Relaxed structures from a DFT study of Fe on B's site in BN (P63/mmc)

They can include metastable forms and reference structures, such as a clean host or a free molecule. Learned potentials proposed many of the starting structures, and made any amorphous part.

A periodic cell (B99FeN100, charge +2, atomic moments summing to 2.6 μB), relaxed in r2SCAN+rVV10:
200
Lattice="12.5026 0 0 6.2513 10.8276 0 0 0 13.0573" pbc="T T T"
Fe 12.497 1.432 0.658
N 1.333 0.672 1.485
N 11.168 0.671 1.505
N 12.503 2.985 1.454
B 2.545 1.46 1.63
B 9.957 1.459 1.638
N 2.509 2.893 1.638
N 9.994 2.893 1.634
B 11.217 3.642 1.615
B 13.789 3.64 1.619
N 6.252 5.053 1.649
N 6.252 9.373 1.644
B 7.512 10.057 1.631
B 17.494 10.057 1.643
N 3.763 0.719 1.679
N 6.251 0.721 1.674
N 8.738 0.719 1.69
B 5.013 1.449 1.675
B 7.489 1.449 1.679
N 5.005 2.889 1.662
N 7.499 2.889 1.662
B 3.768 3.619 1.664
B 6.251 3.614 1.657
B 8.736 3.619 1.66
N 3.754 5.055 1.663
N 8.749 5.055 1.658
N 11.248 5.065 1.672
N 13.757 5.065 1.676
B 5.005 5.772 1.66
B 7.498 5.772 1.657
B 9.992 5.782 1.671
B 12.502 5.786 1.674
B 15.014 5.782 1.677
N 5.001 7.214 1.667
N 7.502 7.214 1.663
N 10.002 7.218 1.67
N 12.502 7.219 1.669
N 15.002 7.218 1.679
B 6.252 7.92 1.667
B 8.754 7.926 1.676
B 11.252 7.939 1.671
B 13.753 7.939 1.676
B 16.252 7.926 1.685
N 8.761 9.372 1.683
N 11.254 9.383 1.669
N 13.751 9.383 1.676
N 16.243 9.372 1.696
B 10.012 10.099 1.678
B 12.502 10.105 1.674
B 14.993 10.099 1.69
B 1.251 0.723 4.891
B 3.752 0.722 4.906
B 6.252 0.722 4.915
B 8.752 0.723 4.905
B 11.254 0.723 4.89
N 2.501 1.444 4.888
N 5.002 1.444 4.908
N 7.502 1.444 4.907
N 10.003 1.444 4.886
N 12.503 1.444 4.883
B 2.502 2.888 4.9
B 5.002 2.888 4.913
B 7.502 2.888 4.912
B 10.002 2.888 4.897
B 12.503 2.887 4.89
N 3.751 3.609 4.903
N 6.252 3.61 4.91
N 8.753 3.61 4.901
N 11.253 3.609 4.885
N 13.753 3.609 4.886
B 3.752 5.053 4.912
B 6.252 5.053 4.914
B 8.752 5.054 4.91
B 11.253 5.054 4.902
B 13.754 5.054 4.904
N 5.002 5.775 4.91
N 7.502 5.775 4.908
N 10.003 5.775 4.904
N 12.503 5.775 4.901
N 15.004 5.775 4.907
B 5.002 7.219 4.912
B 7.502 7.218 4.91
B 10.003 7.218 4.911
B 12.503 7.218 4.912
B 15.004 7.219 4.914
N 6.252 7.941 4.902
N 8.752 7.941 4.904
N 11.253 7.941 4.908
N 13.754 7.941 4.91
N 16.254 7.941 4.907
B 6.253 9.383 4.898
B 8.753 9.384 4.904
B 11.253 9.385 4.913
B 13.753 9.384 4.914
B 16.254 9.383 4.905
N 7.502 10.106 4.886
N 10.003 10.106 4.903
N 12.503 10.106 4.91
N 15.004 10.106 4.903
N 17.505 10.106 4.886
N 1.25 0.722 8.167
N 3.751 0.722 8.162
N 6.252 0.722 8.163
N 8.752 0.722 8.163
N 11.253 0.722 8.168
B 2.502 1.444 8.159
B 5.002 1.444 8.161
B 7.501 1.444 8.161
B 10 1.444 8.16
B 12.503 1.444 8.156
N 2.501 2.887 8.161
N 5.001 2.888 8.163
N 7.502 2.888 8.163
N 10.002 2.887 8.162
N 12.503 2.887 8.167
B 3.752 3.61 8.159
B 6.251 3.61 8.162
B 8.751 3.61 8.16
B 11.251 3.61 8.159
B 13.754 3.61 8.159
N 3.751 5.053 8.162
N 6.252 5.053 8.165
N 8.752 5.053 8.162
N 11.252 5.053 8.16
N 13.753 5.053 8.161
B 5.002 5.774 8.162
B 7.501 5.774 8.162
B 10.001 5.775 8.159
B 12.503 5.775 8.159
B 15.004 5.775 8.16
N 5.001 7.218 8.163
N 7.502 7.218 8.162
N 10.002 7.218 8.161
N 12.503 7.218 8.163
N 15.003 7.218 8.162
B 6.251 7.939 8.161
B 8.752 7.939 8.16
B 11.252 7.94 8.162
B 13.753 7.94 8.162
B 16.253 7.939 8.161
N 6.252 9.384 8.163
N 8.752 9.384 8.162
N 11.252 9.384 8.163
N 13.753 9.384 8.164
N 16.254 9.384 8.162
B 7.502 10.104 8.159
B 10.003 10.106 8.16
B 12.503 10.106 8.162
B 15.003 10.105 8.161
B 17.503 10.104 8.16
B 1.28 0.705 11.413
B 3.761 0.717 11.405
B 6.251 0.719 11.427
B 8.742 0.717 11.409
B 11.223 0.705 11.416
N 2.503 1.443 11.398
N 5.002 1.442 11.425
N 7.501 1.442 11.427
N 10 1.443 11.404
B 2.508 2.891 11.391
B 5.003 2.886 11.419
B 7.499 2.886 11.421
B 9.994 2.892 11.396
B 12.503 2.922 11.408
N 3.751 3.608 11.416
N 6.251 3.608 11.432
N 8.752 3.608 11.419
N 11.251 3.611 11.396
N 13.754 3.611 11.393
B 3.752 5.055 11.418
B 6.251 5.052 11.427
B 8.751 5.055 11.419
B 11.251 5.063 11.401
B 13.754 5.063 11.399
N 5.001 5.774 11.432
N 7.502 5.774 11.432
N 10.002 5.775 11.422
N 12.502 5.775 11.417
N 15.003 5.775 11.422
B 4.999 7.216 11.422
B 7.503 7.216 11.421
B 10.004 7.219 11.424
B 12.503 7.221 11.427
B 15.001 7.219 11.426
N 6.251 7.94 11.422
N 8.753 7.939 11.425
N 11.253 7.94 11.436
N 13.752 7.94 11.438
N 16.252 7.939 11.427
B 6.251 9.374 11.4
B 8.761 9.377 11.407
B 11.255 9.382 11.43
B 13.75 9.381 11.432
B 16.245 9.377 11.41
N 7.503 10.104 11.404
N 10.003 10.104 11.423
N 12.502 10.104 11.439
N 15.002 10.104 11.426
N 17.503 10.104 11.406
N 12.503 1.444 11.58

A periodic cell (B47FeN48, charge +1, net moment 2 μB), relaxed in HSE06 with forces of up to 0.16 eV/Å left:
96
Lattice="3.7508 -6.4965 6.5286 -7.5016 0 6.5286 -5.001 -8.662 0" pbc="T T T"
N -2.494 -5.772 1.622
B -3.729 -5.031 1.625
B -1.241 -5.049 1.595
N -3.751 -3.6 1.557
N -1.251 -3.608 1.584
B -2.5 -2.888 1.557
B 0.003 -2.899 1.609
N 0.002 -1.452 1.644
N -2.51 -1.45 1.553
B -1.257 -0.752 1.61
B -3.735 -9.421 1.664
N -6.337 -7.984 1.704
B -2.466 -7.211 1.652
N -3.667 -7.991 1.812
N -5.008 -5.672 1.781
Fe -5.024 -7.227 2.593
N -5 -7.218 4.751
B -3.749 -12.274 4.902
N -2.499 -11.551 4.909
N -5.001 -11.548 4.904
B -7.51 -10.109 4.903
B -5 -10.112 4.915
B -2.491 -10.113 4.914
N -8.753 -9.382 4.894
N -6.253 -9.385 4.909
N -3.748 -9.386 4.92
N -1.248 -9.385 4.896
B -6.278 -7.955 4.896
B -3.722 -7.956 4.901
B -8.762 -7.942 4.905
B -1.24 -7.944 4.902
N -7.503 -7.218 4.908
N -2.497 -7.219 4.915
N 0.002 -7.217 4.885
B -7.508 -5.77 4.91
B -2.495 -5.771 4.912
B 0.003 -5.774 4.891
B -5.001 -5.742 4.896
N -6.252 -5.05 4.914
N -1.251 -5.053 4.895
N 1.251 -5.053 4.895
N -3.75 -5.049 4.916
B -6.255 -3.599 4.904
B -3.752 -3.599 4.907
B -1.25 -3.609 4.899
N -5.002 -2.886 4.895
N -2.5 -2.887 4.898
B -5.004 -1.441 4.891
N -6.257 -12.271 8.138
B -7.504 -11.55 8.136
B -5.016 -11.541 8.147
N -9.99 -10.12 8.128
N -7.5 -10.108 8.132
N -5.006 -10.101 8.135
N -2.512 -10.085 8.11
B -8.743 -9.389 8.128
B -6.254 -9.382 8.131
B -3.763 -9.371 8.117
B -1.254 -9.374 8.098
N -8.737 -7.943 8.117
N -6.247 -7.939 8.117
N -3.756 -7.933 8.112
N -1.257 -7.937 8.097
B -7.491 -7.217 8.12
B -5.002 -7.212 8.129
B -2.505 -7.214 8.113
B -0.01 -7.22 8.09
N -7.5 -5.776 8.127
N -5.006 -5.773 8.126
N -2.51 -5.775 8.123
N -0.022 -5.777 8.1
B -6.253 -5.053 8.133
B -3.755 -5.054 8.132
B -1.267 -5.05 8.119
N -6.249 -3.612 8.137
N -3.75 -3.614 8.132
B -4.995 -2.899 8.131
B -3.793 -13.705 8.157
N -3.762 -12.264 8.175
B -2.533 -11.514 8.188
B -7.506 -14.437 11.422
N -8.752 -13.715 11.421
N -6.253 -13.715 11.431
B -8.75 -12.274 11.427
B -6.253 -12.272 11.426
N -7.5 -11.55 11.425
N -5 -11.549 11.425
B -7.498 -10.108 11.417
B -5.001 -10.104 11.417
N -6.249 -9.384 11.409
N -3.751 -9.381 11.419
B -6.249 -7.941 11.409
B -3.751 -7.937 11.414
N -5.001 -7.218 11.412
N -2.5 -7.218 11.42
B -4.999 -5.775 11.419

A periodic cell (B47FeN48, net moment 5 μB), relaxed in HSE06:
96
Lattice="3.7508 -6.4965 6.5286 -7.5016 0 6.5286 -5.001 -8.662 0" pbc="T T T"
N -3.749 -3.581 1.513
B -2.503 -2.886 1.52
N -2.524 -1.461 1.514
B -3.712 -9.42 1.649
B -2.451 -7.234 1.647
N -2.497 -5.774 1.635
B -1.252 -5.052 1.597
B -3.747 -5.011 1.631
N -1.251 -3.609 1.572
B -0.001 -2.887 1.599
N 0 -1.448 1.64
B -1.285 -0.747 1.636
N -6.398 -8.017 1.801
N -3.608 -8.024 1.784
N -5.008 -5.612 1.791
Fe -4.996 -7.22 2.659
N -5.001 -7.218 4.846
B -3.748 -12.273 4.899
N -2.499 -11.551 4.899
N -5.001 -11.55 4.908
B -7.508 -10.108 4.916
B -5.001 -10.112 4.936
B -2.494 -10.112 4.913
N -8.753 -9.384 4.898
N -6.252 -9.385 4.948
N -3.749 -9.386 4.944
N -1.249 -9.385 4.885
B -6.277 -7.953 4.944
B -3.725 -7.954 4.939
B -8.761 -7.942 4.919
B -1.242 -7.944 4.898
N -2.496 -7.218 4.936
N 0.002 -7.219 4.873
B -7.508 -5.771 4.938
B -2.495 -5.771 4.927
B 0.003 -5.775 4.886
B -5.002 -5.746 4.942
N -1.25 -5.052 4.897
N 1.251 -5.052 4.885
N -6.253 -5.049 4.949
N -3.749 -5.05 4.944
B -6.254 -3.601 4.912
B -3.751 -3.602 4.913
B -1.251 -3.609 4.902
N -5.001 -2.886 4.894
N -2.501 -2.886 4.901
B -5.005 -1.441 4.888
N -7.506 -7.217 4.951
N -6.257 -12.271 8.128
B -7.499 -11.553 8.126
B -5.005 -11.548 8.141
N -9.972 -10.142 8.093
N -7.491 -10.112 8.12
N -5.004 -10.102 8.127
N -2.524 -10.065 8.075
B -8.735 -9.394 8.103
B -6.247 -9.385 8.123
B -3.765 -9.363 8.099
B -1.258 -9.37 8.059
N -8.706 -7.949 8.092
N -6.238 -7.941 8.116
N -3.761 -7.925 8.105
N -1.265 -7.932 8.067
B -7.48 -7.218 8.111
B -5.002 -7.209 8.128
B -2.509 -7.213 8.097
B -0.016 -7.219 8.059
N -7.5 -5.775 8.129
N -5.009 -5.771 8.129
N -2.518 -5.775 8.113
N -0.047 -5.776 8.073
B -3.758 -5.056 8.128
B -1.275 -5.051 8.101
B -6.257 -5.049 8.132
N -6.25 -3.612 8.13
N -3.744 -3.621 8.125
B -4.99 -2.907 8.114
B -3.803 -13.725 8.181
N -3.762 -12.265 8.182
B -2.518 -11.5 8.179
B -7.505 -14.436 11.419
N -8.752 -13.716 11.409
N -6.253 -13.715 11.428
B -8.75 -12.275 11.42
B -6.254 -12.272 11.426
N -7.501 -11.55 11.412
N -5.001 -11.549 11.432
B -7.499 -10.108 11.405
B -5.001 -10.105 11.414
N -6.25 -9.384 11.393
N -3.751 -9.382 11.414
B -6.249 -7.941 11.398
B -3.751 -7.937 11.407
N -5 -7.218 11.399
N -2.501 -7.218 11.409
B -5 -5.774 11.412

A periodic cell (B47FeN48, charge -1, net moment 4 μB), relaxed in HSE06 with forces of up to 0.15 eV/Å left:
96
Lattice="3.7508 -6.4965 6.5286 -7.5016 0 6.5286 -5.001 -8.662 0" pbc="T T T"
N -3.749 -3.581 1.472
B -2.507 -2.885 1.481
N -2.526 -1.462 1.466
B -1.259 -5.052 1.597
N -1.251 -3.607 1.553
B -0.003 -2.876 1.592
N -0.001 -1.445 1.647
B -1.29 -0.731 1.645
B -3.714 -9.392 1.663
B -2.464 -7.241 1.671
N -2.495 -5.77 1.659
B -3.762 -5.016 1.66
N -3.607 -8.015 1.821
N -6.408 -8.024 1.854
N -5.001 -5.607 1.871
Fe -5.013 -7.238 2.818
B -3.748 -12.273 4.899
N -5 -11.55 4.913
N -2.499 -11.551 4.89
B -7.505 -10.108 4.923
B -4.999 -10.111 4.948
B -2.497 -10.111 4.896
N -8.752 -9.383 4.901
N -3.749 -9.389 4.939
N -1.25 -9.384 4.86
B -8.758 -7.94 4.934
B -3.735 -7.949 4.932
B -1.245 -7.941 4.871
N -2.494 -7.217 4.916
N 0.002 -7.216 4.853
B -5.002 -5.756 4.947
B -2.497 -5.773 4.911
B 0.003 -5.773 4.877
N -1.249 -5.052 4.889
N 1.253 -5.053 4.88
N -3.747 -5.048 4.936
B -6.254 -3.604 4.896
B -3.751 -3.605 4.895
B -1.248 -3.61 4.898
N -5.001 -2.886 4.876
N -2.499 -2.887 4.892
B -5.003 -1.442 4.879
N -6.253 -9.389 4.985
B -6.273 -7.952 5.005
N -7.507 -7.216 4.99
N -5.003 -7.219 4.976
B -7.506 -5.77 4.953
N -6.255 -5.048 4.953
B -1.258 -9.376 8.026
N -1.266 -7.934 8.027
B -0.014 -7.219 8.019
N -0.051 -5.777 8.043
N -6.256 -12.274 8.121
B -7.496 -11.553 8.117
B -4.996 -11.555 8.148
N -9.973 -10.14 8.077
N -7.489 -10.113 8.113
N -5.001 -10.104 8.128
N -2.524 -10.068 8.055
B -8.738 -9.391 8.091
B -6.244 -9.388 8.121
B -3.76 -9.367 8.091
N -8.702 -7.948 8.08
N -6.236 -7.942 8.117
N -3.759 -7.925 8.1
B -7.481 -7.218 8.106
B -5.001 -7.211 8.125
B -2.506 -7.215 8.075
N -7.498 -5.774 8.127
N -5.01 -5.771 8.129
N -2.521 -5.776 8.095
B -3.759 -5.056 8.118
B -1.274 -5.055 8.082
B -6.259 -5.046 8.129
N -6.25 -3.609 8.123
N -3.743 -3.62 8.114
B -4.99 -2.901 8.103
B -3.791 -13.738 8.202
N -3.76 -12.268 8.21
B -2.494 -11.513 8.212
B -7.504 -14.435 11.421
N -8.751 -13.715 11.407
N -6.252 -13.714 11.429
B -8.75 -12.274 11.419
B -6.254 -12.271 11.428
N -7.501 -11.549 11.403
N -5.002 -11.548 11.435
B -7.5 -10.106 11.392
B -5.001 -10.105 11.405
N -6.249 -9.383 11.377
N -3.751 -9.381 11.4
B -6.25 -7.939 11.385
B -3.751 -7.937 11.397
N -5 -7.217 11.389
N -2.5 -7.217 11.399
B -4.998 -5.774 11.411

A periodic cell (B47FeN48, charge -2, net moment 3 μB), relaxed in HSE06:
96
Lattice="3.7508 -6.4965 6.5286 -7.5016 0 6.5286 -5.001 -8.662 0" pbc="T T T"
N -3.75 -3.585 1.478
B -2.507 -2.884 1.49
N -2.522 -1.457 1.479
B -1.266 -5.057 1.609
N -1.252 -3.609 1.562
B -0.005 -2.871 1.611
B -3.714 -9.387 1.736
B -2.479 -7.249 1.735
N -2.501 -5.774 1.705
B -3.774 -5.022 1.721
N -0.002 -1.443 1.706
B -1.29 -0.718 1.724
N -6.404 -8.024 1.993
N -3.609 -8.023 1.962
N -5.006 -5.602 1.989
Fe -4.997 -7.219 3.041
B -3.762 -7.934 4.848
B -3.748 -12.274 4.905
N -4.997 -11.558 4.912
N -2.499 -11.553 4.892
B -7.494 -10.105 4.874
B -5 -10.112 4.914
B -2.509 -10.106 4.885
N -8.751 -9.383 4.857
N -6.25 -9.397 4.914
N -3.752 -9.397 4.909
N -1.253 -9.383 4.851
B -8.748 -7.935 4.885
B -6.243 -7.935 4.864
B -1.255 -7.935 4.862
N -7.513 -7.209 4.915
N -2.489 -7.211 4.895
N 0.003 -7.217 4.857
B -7.509 -5.77 4.912
B -5.001 -5.786 4.853
B -2.495 -5.772 4.896
B 0.004 -5.774 4.886
N -1.241 -5.051 4.894
N 1.255 -5.055 4.891
N -6.264 -5.046 4.911
N -3.738 -5.046 4.904
B -6.254 -3.615 4.873
B -3.747 -3.615 4.868
B -1.247 -3.61 4.892
N -5.001 -2.888 4.852
N -2.497 -2.889 4.871
B -4.997 -1.446 4.857
N -5.002 -7.218 5.11
B -1.257 -9.377 8.02
N -1.264 -7.933 8.009
B -2.506 -7.215 8.048
B -0.011 -7.216 8.019
N -0.041 -5.775 8.047
N -6.253 -12.273 8.109
B -7.495 -11.553 8.092
N -9.975 -10.139 8.074
N -7.49 -10.113 8.087
N -5.001 -10.105 8.113
N -2.521 -10.07 8.052
B -8.741 -9.39 8.079
B -6.244 -9.387 8.094
B -3.758 -9.369 8.071
N -8.711 -7.949 8.076
N -6.24 -7.942 8.1
N -3.758 -7.926 8.081
B -7.487 -7.22 8.088
B -5.002 -7.212 8.093
N -7.502 -5.774 8.118
N -5.009 -5.771 8.111
N -2.518 -5.774 8.069
B -3.759 -5.056 8.088
B -1.266 -5.055 8.067
B -6.26 -5.048 8.111
N -6.253 -3.609 8.118
N -3.743 -3.619 8.088
B -4.993 -2.899 8.087
B -4.989 -11.556 8.152
B -3.776 -13.743 8.275
N -3.758 -12.268 8.261
B -2.488 -11.513 8.274
B -7.502 -14.436 11.415
N -8.751 -13.716 11.414
N -6.255 -13.714 11.412
B -8.753 -12.273 11.423
B -6.257 -12.27 11.421
N -7.506 -11.547 11.403
N -5.012 -11.544 11.429
B -7.508 -10.103 11.392
B -5.004 -10.103 11.404
N -6.254 -9.381 11.38
N -3.754 -9.38 11.396
B -6.252 -7.938 11.391
B -3.749 -7.939 11.397
N -5 -7.218 11.396
N -2.499 -7.218 11.391
B -4.998 -5.775 11.42

A periodic cell (B47FeN48, charge -3, net moment 2 μB), relaxed in HSE06 with forces of up to 0.12 eV/Å left:
96
Lattice="3.7508 -6.4965 6.5286 -7.5016 0 6.5286 -5.001 -8.662 0" pbc="T T T"
N -3.752 -3.588 1.49
B -2.511 -2.883 1.503
N -2.521 -1.455 1.488
B -1.268 -5.057 1.61
N -1.253 -3.608 1.567
B -0.006 -2.87 1.608
B -3.725 -9.37 1.701
B -2.501 -7.25 1.708
N -2.499 -5.773 1.693
B -3.784 -5.037 1.708
N -0.004 -1.447 1.685
B -1.281 -0.701 1.697
N -6.368 -8.004 1.932
N -3.645 -8.004 1.892
N -5.005 -5.638 1.952
Fe -4.996 -7.225 3.186
B -6.232 -7.922 4.777
B -3.77 -7.929 4.774
B -5.006 -5.802 4.774
B -3.747 -12.275 4.912
N -4.994 -11.561 4.919
N -2.499 -11.556 4.898
B -7.487 -10.105 4.879
B -5 -10.111 4.908
B -2.513 -10.105 4.887
N -8.751 -9.384 4.863
N -6.25 -9.402 4.9
N -3.749 -9.407 4.899
N -1.251 -9.382 4.855
B -8.748 -7.931 4.895
B -1.256 -7.93 4.868
N -7.526 -7.205 4.916
N -2.478 -7.207 4.891
N 0.008 -7.216 4.867
B -7.512 -5.77 4.918
B -2.494 -5.772 4.896
B 0.006 -5.774 4.894
N 1.258 -5.056 4.896
N -6.274 -5.04 4.915
N -3.733 -5.044 4.897
N -1.236 -5.05 4.905
B -6.256 -3.62 4.885
B -3.744 -3.623 4.876
B -1.246 -3.61 4.903
N -5.001 -2.887 4.861
N -2.495 -2.891 4.885
B -4.993 -1.447 4.866
N -4.998 -7.221 5.136
B -1.256 -9.378 8.032
N -1.264 -7.932 8.025
B -0.008 -7.217 8.031
N -6.252 -12.272 8.115
B -7.495 -11.553 8.096
N -9.978 -10.132 8.071
N -7.491 -10.114 8.092
N -5.001 -10.104 8.116
N -2.516 -10.074 8.06
B -8.744 -9.387 8.079
B -6.244 -9.387 8.092
B -3.753 -9.373 8.073
N -8.718 -7.948 8.078
N -6.241 -7.943 8.101
N -3.758 -7.929 8.084
B -7.491 -7.223 8.087
B -5.002 -7.213 8.081
B -2.507 -7.217 8.053
N -7.502 -5.776 8.12
N -5.007 -5.77 8.108
N -2.516 -5.775 8.078
N -0.037 -5.776 8.057
B -3.758 -5.055 8.086
B -1.262 -5.056 8.077
B -6.26 -5.049 8.105
N -6.252 -3.611 8.117
N -3.745 -3.617 8.092
B -4.996 -2.893 8.087
B -4.984 -11.557 8.156
B -3.756 -13.745 8.258
N -3.757 -12.268 8.254
B -2.476 -11.528 8.264
B -7.501 -14.437 11.429
N -8.75 -13.717 11.415
N -6.26 -13.711 11.423
B -8.755 -12.274 11.432
B -6.259 -12.268 11.432
N -7.509 -11.547 11.41
N -5.018 -11.539 11.441
B -7.512 -10.102 11.399
B -5.007 -10.101 11.416
N -6.257 -9.379 11.389
N -3.757 -9.379 11.408
B -6.25 -7.937 11.4
B -3.749 -7.94 11.409
N -4.998 -7.217 11.404
N -2.5 -7.219 11.402
B -4.996 -5.774 11.429

A periodic cell (B47FeN48, charge +1), relaxed in HSE06 with forces of up to 0.12 eV/Å left:
96
Lattice="3.7508 -6.4965 6.5286 -7.5016 0 6.5286 -5.001 -8.662 0" pbc="T T T"
N -3.66 -7.993 1.422
B -3.731 -9.421 1.572
B -2.458 -7.217 1.571
N -2.495 -5.774 1.585
B -1.241 -5.052 1.642
B -3.73 -5.024 1.58
B 0.003 -2.896 1.643
N 0.002 -1.449 1.587
B -1.265 -0.754 1.582
N -3.749 -3.596 1.686
N -1.249 -3.61 1.661
B -2.498 -2.889 1.69
N -2.511 -1.452 1.688
B -3.759 -12.267 4.896
N -5 -11.549 4.887
N -2.501 -11.547 4.898
B -7.497 -10.108 4.892
B -5.001 -10.103 4.88
B -2.503 -10.095 4.878
N -8.749 -9.385 4.894
N -6.249 -9.384 4.879
N -3.751 -9.382 4.871
N -1.251 -9.383 4.887
B -8.74 -7.945 4.881
B -6.247 -7.941 4.872
B -3.753 -7.937 4.873
B -1.255 -7.938 4.886
N -7.499 -7.219 4.87
N -5 -7.218 4.87
N -2.501 -7.218 4.879
N -0.001 -7.218 4.892
B -7.498 -5.776 4.876
B -5.001 -5.776 4.877
B -2.504 -5.776 4.886
B -0.011 -5.778 4.887
N -6.251 -5.053 4.877
N -3.751 -5.054 4.885
N -1.251 -5.054 4.889
N 1.249 -5.053 4.902
B -6.249 -3.612 4.887
B -3.748 -3.612 4.893
B -1.252 -3.61 4.892
N -4.999 -2.889 4.894
N -2.499 -2.888 4.898
B -4.991 -1.452 4.893
Fe -1.249 -13.716 7.165
N -2.589 -14.486 7.954
N -1.252 -12.17 7.952
B -3.791 -13.711 8.101
N -3.757 -12.268 8.103
B -2.524 -11.516 8.098
N -6.254 -12.271 8.187
B -7.501 -11.551 8.194
B -5.01 -11.544 8.161
N -9.987 -10.123 8.194
N -7.496 -10.109 8.191
N -5.002 -10.104 8.18
N -2.509 -10.087 8.197
B -8.739 -9.391 8.191
B -6.249 -9.383 8.187
B -3.759 -9.373 8.196
B -1.253 -9.375 8.211
N -8.729 -7.946 8.19
N -6.245 -7.941 8.195
N -3.754 -7.935 8.203
N -1.257 -7.937 8.219
B -7.486 -7.218 8.194
B -5 -7.216 8.197
B -2.506 -7.216 8.21
B -0.01 -7.221 8.213
N -7.498 -5.775 8.185
N -5.002 -5.774 8.206
N -2.508 -5.774 8.215
N -0.021 -5.777 8.202
B -6.25 -5.054 8.192
B -3.753 -5.055 8.198
B -1.264 -5.051 8.203
N -6.249 -3.612 8.188
N -3.748 -3.615 8.21
B -4.995 -2.9 8.199
N -6.249 -13.715 11.427
B -6.244 -12.268 11.421
N -7.501 -11.548 11.427
N -5.001 -11.549 11.409
B -7.503 -10.096 11.412
B -5.002 -10.106 11.412
N -6.252 -9.383 11.412
N -3.751 -9.384 11.418
B -6.26 -7.944 11.414
B -3.751 -7.949 11.428
N -5.002 -7.219 11.431
N -2.499 -7.221 11.436
B -7.465 -14.458 11.492
B -8.753 -12.229 11.489
B -5.038 -5.795 11.491
N -8.752 -13.715 11.718

A periodic cell (B47FeN48, charge +1, net moment 2 μB), relaxed in HSE06 with forces of up to 0.17 eV/Å left:
96
Lattice="3.7508 -6.4965 6.5286 -7.5016 0 6.5286 -5.001 -8.662 0" pbc="T T T"
N -6.337 -7.983 1.528
N -3.664 -7.991 1.458
N -5.007 -5.679 1.521
B -3.736 -9.422 1.607
B -2.461 -7.212 1.607
N -2.49 -5.773 1.631
B -3.728 -5.036 1.641
N 0.004 -1.454 1.63
B -1.254 -0.75 1.642
B -1.236 -5.051 1.655
N -3.748 -3.602 1.699
N -1.249 -3.61 1.668
B -2.497 -2.889 1.696
B 0.005 -2.901 1.655
N -2.506 -1.45 1.7
B -3.757 -12.268 4.878
N -5 -11.55 4.886
N -2.5 -11.549 4.875
B -7.497 -10.109 4.893
B -5.001 -10.104 4.883
B -2.503 -10.097 4.875
N -8.749 -9.385 4.888
N -6.249 -9.384 4.884
N -3.75 -9.383 4.875
N -1.251 -9.382 4.883
B -8.742 -7.945 4.873
B -6.248 -7.94 4.881
B -3.753 -7.938 4.883
B -1.255 -7.938 4.887
N -7.5 -7.218 4.875
N -5.001 -7.219 4.885
N -2.502 -7.218 4.885
N -0.002 -7.218 4.889
B -7.499 -5.775 4.879
B -5 -5.777 4.886
B -2.503 -5.775 4.892
B -0.009 -5.777 4.884
N -6.25 -5.054 4.882
N -3.75 -5.053 4.892
N -1.25 -5.054 4.893
N 1.25 -5.053 4.88
B -6.25 -3.612 4.887
B -3.749 -3.611 4.897
B -1.251 -3.61 4.895
N -5 -2.888 4.893
N -2.499 -2.889 4.901
B -4.992 -1.45 4.882
Fe -1.26 -13.711 7.201
B -3.792 -13.706 8.143
N -3.761 -12.265 8.131
B -2.529 -11.516 8.14
N -6.256 -12.271 8.178
B -7.502 -11.549 8.181
B -5.014 -11.541 8.162
N -9.99 -10.12 8.195
N -7.5 -10.107 8.182
N -5.004 -10.102 8.175
N -2.508 -10.086 8.204
B -8.742 -9.389 8.187
B -6.252 -9.383 8.179
B -3.76 -9.373 8.191
B -1.25 -9.376 8.216
N -8.734 -7.944 8.192
N -6.245 -7.941 8.185
N -3.753 -7.935 8.192
N -1.255 -7.938 8.213
B -7.486 -7.219 8.189
B -5 -7.216 8.184
B -2.504 -7.217 8.198
B -0.007 -7.222 8.217
N -7.496 -5.778 8.181
N -5.001 -5.775 8.19
N -2.506 -5.775 8.2
N -0.02 -5.779 8.206
B -6.248 -5.055 8.181
B -3.753 -5.055 8.182
B -1.263 -5.051 8.194
N -6.246 -3.614 8.183
N -3.747 -3.615 8.195
B -4.994 -2.9 8.191
B -7.474 -14.453 11.417
N -6.249 -13.716 11.396
B -6.245 -12.268 11.397
B -8.751 -12.241 11.421
N -7.501 -11.547 11.402
N -5.001 -11.55 11.405
B -7.503 -10.097 11.405
B -5.001 -10.106 11.409
N -6.252 -9.384 11.411
N -3.751 -9.383 11.413
B -6.26 -7.944 11.409
B -3.75 -7.947 11.404
N -5.002 -7.22 11.407
N -2.498 -7.22 11.403
B -5.027 -5.791 11.424
N -8.751 -13.715 11.569
